formula & symmetry & case & functional & remark & mean atomic volume [Å3/atom] & measured \\
\hline
S & Cmcm & - & rVV10 & doubtful: it relaxed to a cell whose proportions differ from the given one's by over 8% & 24.1 & S (Fddd): volume 25.52 Å³/atom (diffraction) \\
Co2B & I4/mcm & biaxially strained by -0.8% in the (001) plane & MACE-MPA-0 (machine-learned potential) & - & 8.5 & unstrained Co2B (I4/mcm): volume 8.85 Å³/atom (diffraction) \\
AuRhIr2Ba2B4 & C222 & - & HSE & - & 17.7 & - \\
CdGeN2 & I-42d & - & HSE & - & 13.0 & - \\
MoPt2Au2 & P-3m1 & +1% uniaxial strain along [1-100] & EAM (force field) & - & 16.0 & - \\
CdBe3Te4 & P-43m & - & WC & - & 24.9 & - \\
Ti3Co2Ni3 & P-62m & - & r2SCAN+rVV10 & - & 12.4 & - \\
AgTl3As2Se2 & P-4m2 & - & GGA-PBEsol & - & 29.4 & - \\